At the LDA level, Ru substituting for In (site 4 of 6) in In3P2As (space group Cm) (8.33% Ru) shows a calculated occupied-unoccupied gap of 0.000 eV.
At the PBE level, Mg8Si3Ge (space group Pm-3m) shows an E_form of -0.19 eV per atom.
At the HSE06 level, Ba₂S₃ (space group I4₁md) shows a calculated bandgap of 2.63 eV.
At the PBE+D3(BJ) level, Ca₂H₂ClBr (space group P4mm) shows a unit-cell parameter a of 3.800 Å and a length of lattice vector c of 7.273 Å.
According to PBE+D3(BJ), LiC₁₂ (space group P6/mmm) has an E_form of -0.07 eV per atom.
At the PBEsol level, V_P⁰ in Cs₃P₂Cl₉ (space group P3̄m1) (28-atom cell, μi = μi(pure element)) shows a defect formation energy of 3.06 eV.
According to PBE, the (110) face of fct PtCo (9.4 Å thick film) (remark: doubtful: it includes the strain energy of another functional's geometry) has a specific surface energy of 2.35 J m-2.
According to LDA, a sheet of TiZrPTe2 (space group R3m) (1 layer) has a density of states within about 0.2 eV of the Fermi energy of 0.452 states/eV per atom.
According to PBEsol, the (001) face of Ti₂FeS₄ (space group C2/m) (15.0 Å thick film) (remark: doubtful: it includes the strain energy of another functional's geometry) has a specific surface energy of 1.76 J m-2.
At the PBE+D4 level, the (010) surface of InGaSb2 (space group Cm) (5.7 Å film) (remark: doubtful) shows a density of states within about 0.2 eV of the Fermi energy of 0.383 states/eV per atom.
According to LDA, the (112̄0) face of HgMgS₂ (space group R3m) (8.1 Å thick film) has an EA of 4.57 eV.
According to r2SCAN+D4, the (101̄0) face of wurtzite CdS (7.1 Å thick film) has an EA of 4.16 eV. When CdS (P63mc) is measured, the electron affinity is 432 kJ/mol (300 K).
According to PBE, FeBaF₄ (space group Cmc2₁) has a unit-cell parameter a of 4.337 Å, a lattice parameter b of 15.13 Å and a length of lattice vector c of 5.824 Å. Measurements on it find a = 4.24 Å (on the paper's own axes).
At the PET-MAD-S 1.6 (machine-learned potential) level, the (010) face of orthorhombic BaCl₂ (9.4 Å thick film) shows a specific surface energy of 0.32 J m-2.
At the r2SCAN level, V_N⁰ in Nb₂CN (space group Imm2) (32-atom cell, μi = μi(pure element)) (remark: doubtful: it includes the strain energy of another functional's geometry) shows a defect formation energy of 3.60 eV.
At the PBE level, the (100) face of NiCoGeSi (space group P2₁) (4.6 Å thick film) shows a specific surface energy of 1.10 J m-2.
According to PBE, NiCr2Te4 (space group C2/m) has a volume of 22.6 Å³/atom.
According to r2SCAN+D3(BJ), a freestanding sheet of SnZrS₂Se₂ (space group Pm) (layer count 2) (remark: doubtful: the smearing may have much effect on the result) has an EA of 6.38 eV.
At the AM05 level, a (001) slab of SnAuCu (thickness ≈ 13 Å, Si substituted for the outermost Sn) (remark: doubtful) shows a density of states within about 0.2 eV of the Fermi energy of 0.325 states/eV per atom.
According to PBEsol, Cd_Al in AlMoB MAB phase (1 of 10 replaced) has a unit-cell parameter a of 3.187 Å, a lattice parameter b of 14.18 Å, a length of lattice vector c of 3.097 Å, a mean distance between the dopant and the closest atom of 2.475 Å and a volumetric strain based on volume per atom of 1.567 %.
According to PBE+D4, the (100) face of InLuO₃ (space group C2/m) (5.8 Å thick film) has an EA of 3.90 eV.
At the mBJ level, Al_Ti in TiNi₂O₄ (space group Fd3̄m) (with 12.5% aluminum) shows a net spin magnetization integrated over the cell of 31 μB and a maximum spin magnetic moment on a single atom of 1.736 μB.
According to PBE+D3, P substituting for O in rutile SnO2 (space group P42/mnm) (1 in 16) (remark: doubtful: it includes the strain energy of another functional's geometry) has a ΔE_sub of 5.52 eV.
At the PBE+D3(BJ) level, InAlN₂ (space group Cm) (remark: doubtful: it includes the strain energy of another functional's geometry) shows an E_form of -0.75 eV per atom.
At the r2SCAN level, B_C in AlTi₃C (space group R3̄m) (1 of 7 replaced) shows a ΔE_sub of 1.16 eV.
According to PBEsol, the (001) face of NbPSe (space group Immm) (6.2 Å thick film) has a specific surface energy of 1.24 J m-2.
At the PBE level, the (100) face of ZrHfN (space group Pmn2₁) (8.2 Å thick film) shows a density of states within about 0.2 eV of the Fermi energy of 0.818 states/eV per atom.
At the PBE0 level, MgCdCl₄ (space group C2/m) shows a calculated bandgap of 6.07 eV.
At the r2SCAN level, v_Zr⁰ in C15 V₂Zr (space group Fd3̄m) (24-atom supercell) shows a density of states within about 0.4 eV of the Fermi energy of 1.378 states/eV per atom.
According to PBE, Ge_P in Ag₅PS₄Cl₂ (space group Amm2) (1 of 4 replaced) (remark: doubtful: it includes the strain energy of another functional's geometry) has a ΔE_sub of 0.43 eV.
At the PBE level, the (112̄0) face of Zn₄AuY (space group P6/mmm) (4.4 Å thick film) shows an electron work function of 4.14 eV.
At the PBE level, the (110) surface of anatase-type ZrO2 (space group I41/amd) (5.7 Å film) shows an EA of 2.78 eV. In the lab, ZrO2 (phase not stated) shows an electron affinity of 2.5 eV.